How well do first-principles methods describe CeIr2 (Fd-3m)?

Lattice constant a. Calculations give 7.555 Å with r²SCAN+rVV10, 7.511 Å with AM05, 7.482 Å with DFT-LDA, 7.527 Å with DFT (PBEsol), 7.622 Å with DFT (PBE), 7.55 Å with r²SCAN+D3, 7.632 Å with hybrid DFT (HSE06), 7.514 Å with MS2, 7.633 Å with r²SCAN-L, 7.583 Å with DFT (r2SCAN), 7.636 Å with PBE0, 7.528 Å with SCAN, 7.585 Å with rev-vdW-DF2 and 7.766 Å with BLYP. In the lab it is 7.571 Å (C15 Cu2Mg type) and 7.581 Å (single crystal, single-crystal X-ray diffraction).

Band gap. Calculations give 0.00 eV with DFT (PBEsol), 0.00 eV with DFT (r2SCAN) and 0.00 eV with DFT (PBE). In the lab it is 0 eV (a metal, no gap).